Relaxed structures from a DFT study of cubic SrTiO3 (Pm-3m) with Zr on 12.5% of the Ti sites (2.1×10²¹ cm⁻³); periodic array of neutral dopants, at the undoped r2SCAN lattice

They can include metastable forms, forms that only their symmetry keeps from distorting, and reference structures, such as a clean host or a free molecule. Many lattices were held, and may come from another functional.

A doped cell (Sr8Ti7ZrO24), relaxed in r2SCAN on the undoped crystal's lattice:
{"group": "Pm-3m", "cell": {"a": 7.813}, "sites": [["O", "6e", 0, 0, 0.2589], ["O", "6f", 0.2508, 0.5, 0.5], ["O", "12h", 0, 0.2512, 0.5], ["Sr", "8g", 0.2531, 0.2531, 0.2531], ["Ti", "1b", 0.5, 0.5, 0.5], ["Ti", "3c", 0, 0.5, 0.5], ["Ti", "3d", 0, 0, 0.5], ["Zr", "1a", 0, 0, 0]]}
